Calculated properties

evGW0@r²SCAN run on hexagonal zinc telluride (No. 186) finished: calculated E_g (direct) = 2.538 eV [measured: ZnTe (F-43m): band gap 2.39 eV (2 K)]
DFT-PBEsol run on Na2CuAs (Cmcm), +2% uniaxial strain along [001] finished: calculated E_g (direct) = 0.600 eV
M05 run on tetragonal B₂CSe (No. 122) finished: calculated E_g (direct) = 2.384 eV
DFT (LDA) run on Mg2CdS3 (Cc) finished: calculated E_g (direct) = 2.166 eV
MN12-SX run on tetragonal Sr₂Ca₂Bi₂S (No. 139), -3% [001] uniaxial strain finished: calculated E_g (direct) = 1.642 eV
GLLB-SC run on orthorhombic Pb₂CdS₃ (No. 71), ε_biax = +4.5% in the (001) plane finished: calculated E_g (direct) = 1.842 eV
hybrid DFT (HSE06) run on hexagonal GeSb4Te7 (P-3m1), -0.75% uniaxial strain along [11-20] finished: calculated E_g (direct) = 0.540 eV
hybrid DFT (HSE06) run on GeSiC (Imm2), +3% uniaxial strain along [100] (remark: doubtful) finished: calculated E_g (direct) = 0.428 eV
PBE0 run on monoclinic Ga₃AlP₄ (No. 8) finished: calculated E_g (direct) = 2.303 eV
r²SCAN50 run on orthorhombic CsAlSeS (No. 40), +1% [001] uniaxial strain finished: calculated E_g (direct) = 6.415 eV, strain energy = 0.126 meV atom⁻¹, σ_uniaxial (tensile > 0) = 0.114 GPa
hybrid DFT (HSE06) run on orthorhombic Rb₂K₃AgO₂Te (No. 25), ε_biax = +2% in the (100) plane finished: calculated E_g (direct) = 2.582 eV
DD-r²SCANH run on trigonal GaAl₅PAs₅ (No. 156), ε_biax = -1.2% in the (0001) plane finished: calculated E_g (direct) = 2.541 eV
PBEsol0+SOC run on tetragonal MgCd₄O₅ (No. 82), -1.5% [001] uniaxial strain finished: calculated E_g (direct) = 2.237 eV, strain energy = 0.318 meV atom⁻¹, σ_uniaxial (tensile > 0) = -0.440 GPa
HSE06+D3(BJ) run on rhombohedral TiSnPtS₆ (No. 146) finished: calculated E_g (direct) = 1.575 eV
PBE0 run on trigonal AuAgCl₆ (No. 149), [0001], [11̄00] shear strain component = +3.38% finished: calculated E_g (direct) = 1.574 eV
TASK run on orthorhombic InAl₄As₃Bi₂ (No. 44), in the InAl₄As₃Sb₂ lattice finished: calculated E_g (direct) = 1.411 eV
DFT (LDA) run on HfZrO4 (Pmmn), +0.75% shear strain between [010] and [100] finished: calculated E_g (direct) = 4.120 eV
hybrid DFT (HSE06) run on monoclinic B₅P₂AsBi₂ (No. 5) finished: calculated E_g (direct) = 2.091 eV
hybrid DFT (HSE06) run on tetragonal Sc₂AlN₃ (No. 139), under 3 GPa pressure finished: calculated E_g (direct) = 1.434 eV
DFT-PBEsol run on rhombohedral Mg₃Cd₂Se₅ (No. 166) finished: calculated E_g (direct) = 1.169 eV
AM05 run on rhombohedral CaGeIn₄O₈ (No. 160) finished: calculated E_g (direct) = 1.708 eV
hybrid DFT (HSE06) run on tetragonal AgAl₃As₂Te₂ (No. 115), ε_biax = +0.8% in the (100) plane finished: calculated E_g (direct) = 1.637 eV
DFT (r2SCAN) run on orthorhombic Rb₄Li₂BiSb (No. 38), +1.5% [001] uniaxial strain finished: calculated E_g (direct) = 1.115 eV
hybrid DFT (HSE06) run on orthorhombic indium tantalate (No. 65), +1% [100] uniaxial strain finished: calculated E_g (direct) = 4.015 eV
HSE06@PBE run on Rb2GeF6 (Fm-3m), on the lattice of Cs2GeF6 finished: calculated E_g (direct) = 8.282 eV
hybrid DFT (HSE06) run on monoclinic La₂C₂P₄ClF (No. 6) finished: calculated E_g (direct) = 0.911 eV, hole effective mass (harmonic mean over directions) = 0.293 mₑ
hybrid DFT (HSE06) run on rhombohedral Sr₂AsBr (No. 166), +3.6% (0001) biaxial strain, out-of-plane dimension fixed finished: calculated E_g (direct) = 2.013 eV
DD-r²SCANH run on Ca3AsBrCl2 (P4/mmm) finished: calculated E_g (direct) = 3.440 eV
hybrid DFT (HSE06) run on tetragonal Ba₂CdWO₆ (No. 87), under 2 GPa pressure finished: calculated E_g (direct) = 4.889 eV
DFT-PBEsol run on chalcopyrite magnesium silicon arsenide (No. 122), ε_biax = -1.5% in the (001) plane finished: calculated E_g (direct) = 1.204 eV [measured: unstrained MgSiAs2 (I-42d): optical gap 1.83 eV (at an unstated temperature)]
GW (G0W0@r²SCAN) run on rhombohedral CdInPSe (No. 160) finished: calculated E_g (direct) = 1.327 eV
DFT-PBEsol run on RbIn2TlSe4 (P-6m2), +1% biaxial strain in the (10-10) plane finished: calculated E_g (direct) = 0.961 eV